Calculations on Na$_{2}$SiO$_{3}$ in Cmc2$_{1}$ with r2SCANh yield a calculated smallest direct gap of 5.84 eV and a ρ of 2.67 g/cc. In the lab, Na2SiO3 (Cmc21) shows a density of 2.61 g/cm³ (298 K).
With HSE06 hybrid DFT, we obtain for CsAsS$_{2}$ in R3m a calculated smallest direct gap of 3.22 eV.
Calculations on Tl$_{4}$HgTe$_{3}$ in Iba2 with HSE06 hybrid DFT yield a calculated smallest direct gap of 0.84 eV.
Calculations on LiScU$_{2}$O$_{8}$ in C2/m with HSE06 hybrid DFT yield a calculated smallest direct gap of 3.59 eV.
Calculations on Fr$_{2}$CdNiF$_{6}$ in P6$_{3}$/mmc with r2SCAN+U yield a calculated smallest direct gap of 4.23 eV.
With r2SCANh, we obtain for Na$_{2}$PdH$_{3}$ in Immm a calculated smallest direct gap of 1.16 eV and a ρ of 2.98 g/cc.
With HSE06 hybrid DFT, we obtain for LuN in Fm$\bar{3}$m a calculated smallest direct gap of 1.63 eV and a ρ of 11.66 g/cc. Experiment gives it a smallest direct gap of 1.6 eV (optical interband edge) and a density of 11.6 g/cm³ (cubic, 298 K).
With r2SCAN meta-GGA, we obtain for NaCrH4 in Cm a calculated smallest direct gap of 2.32 eV.
Calculations on ThTiO$_{4}$ in P2/c with HSE06 hybrid DFT yield a calculated smallest direct gap of 4.83 eV.
Calculations on TiNi$_{2}$Be$_{3}$ in Pmn2$_{1}$ with r2SCAN meta-GGA yield a calculated smallest direct gap of 0.14 eV.
With r2SCAN meta-GGA, we obtain for LiCrVF$_{6}$ in R3 a calculated smallest direct gap of 0.92 eV.
With r2SCAN+rVV10, we obtain for Cs5At4Cl in P4/m (no spin) a calculated smallest direct gap of 3.76 eV.